PET-OMat-S (machine-learned potential) gives Sc₅Al₂N₇ [No. 166] (+0.5% biaxial strain parallel to (0001)) an average volume per atom of 10.7 A^3/atom.
MACE-MPA-0 (machine-learned potential) gives MgCuZn4O6 [P3m1] an average volume per atom of 12.3 A^3/atom.
PBE predicts that InVC₂ [No. 160] (+4.5% biaxial strain parallel to (112̄0)) has an average volume per atom of 15.0 A^3/atom.
r²SCAN+D3(BJ) gives H₂TeO₄ [No. 19] (-1.5% biaxial strain parallel to (001)) an average volume per atom of 10.8 A^3/atom.
PBE predicts that Al2PSb [P-4m2] (+1.2% uniaxial strain along [100]) has an average volume per atom of 25.3 A^3/atom.
PBEsol gives ZnB2CSi [Pmn21] (at 6 GPa) an average volume per atom of 11.1 A^3/atom.
PBE predicts that TlAuBi₂ [No. 123] has an average volume per atom of 27.8 A^3/atom.
PBE predicts that Ti3VO8 [P-4m2] (+1.5% uniaxial strain along [001]) has an average volume per atom of 11.6 A^3/atom.
PET-OMAD-S (machine-learned potential) gives Pd₂AuBi [No. 225] an average volume per atom of 17.7 A^3/atom.
PET-MAD-S 1.6 (machine-learned potential) predicts that simple cubic Bi [Pm-3m] has an average volume per atom of 34.5 A^3/atom. As measured, Bi (R-3m) has a volume of 35.39 Å³/atom (diffraction).
r2SCAN predicts that W₃Nb₃Al₂C₄ [No. 156] has an average volume per atom of 12.9 A^3/atom.
PBE predicts that V₃Mn₃Ga₂N₂ [No. 115] (-0.5% biaxial strain parallel to (110)) has an average volume per atom of 11.6 A^3/atom.
PBEsol gives BiRuAl₂S₆ [No. 146] (at 5 GPa) an average volume per atom of 17.8 A^3/atom.
PBEsol gives CoFe₃ [No. 123] an average volume per atom of 11.0 A^3/atom.
PET-OMat-S (machine-learned potential) gives IrNi [No. 123] an average volume per atom of 12.7 A^3/atom.
PBE predicts that SrPbSn₂O₆ [No. 38] has an average volume per atom of 14.0 A^3/atom.
vdW-DF predicts that KCo2In9 [P6/mmm] (at 0.5 GPa) has an average volume per atom of 25.8 A^3/atom. When KCo2In9 (P6/mmm) at ambient pressure is measured, the volume is 23.63 Å³/atom (293 K, diffraction).
PET-OMat-S (machine-learned potential) gives PbMgS₂ [No. 156] an average volume per atom of 28.9 A^3/atom.
PBEsol predicts that TiCo₆Al₆ [No. 191] has an average volume per atom of 12.5 A^3/atom.
LDA predicts that Ga₂TeSe [No. 160] (-1.5% biaxial strain parallel to (0001)) has an average volume per atom of 25.7 A^3/atom.
PBE gives Zr₄V₄W₃Re [No. 12] an average volume per atom of 17.5 A^3/atom.
PET-OMAD-S (machine-learned potential) predicts that TaNb3N4 [Pmm2] (-1% biaxial strain in the (001) plane) has an average volume per atom of 10.3 A^3/atom.
PBEsol gives HfZr₃O₈ [No. 115] an average volume per atom of 11.0 A^3/atom.
SevenNet-0 (machine-learned potential) predicts that WMo [No. 67] (+0.75% biaxial strain parallel to (001)) has an average volume per atom of 16.2 A^3/atom.
GFN1-xTB (tight binding) gives NbMoS₃Se [No. 156] an average volume per atom of 17.4 A^3/atom.
SevenNet-0 (machine-learned potential) predicts that Sc₃C₂Cl [No. 164] has an average volume per atom of 14.6 A^3/atom.
PET-OMat-S (machine-learned potential) predicts that Cu2Se [Pn-3m] (at 4.5 GPa) has an average volume per atom of 22.0 A^3/atom. As measured, Cu2Se (F-43m) at ambient pressure has a volume of 16.60 Å³/atom (diffraction).
PET-OMat-S (machine-learned potential) predicts that InBi [F-43m] has an average volume per atom of 40.4 A^3/atom. When InBi (P4/nmm) is measured, the volume is 29.88 Å³/atom (diffraction).
PBE gives WNbCSi [R3m] an average volume per atom of 13.7 A^3/atom.
PBEsol gives TiSiO₄ [No. 3] (-2.4% strain applied along the [010] axis) an average volume per atom of 16.2 A^3/atom.
SevenNet-l3i5+D3(BJ) (machine-learned potential) gives LiAg₂SbI₆ [No. 83] an average volume per atom of 34.6 A^3/atom.
PBE predicts that nickeline (NiAs) [No. 194] (+2.25% strain applied along the [112̄0] axis) has an average volume per atom of 14.6 A^3/atom. Experiment gives unstrained NiAs (P63/mmc) a volume of 14.07 Å³/atom (diffraction).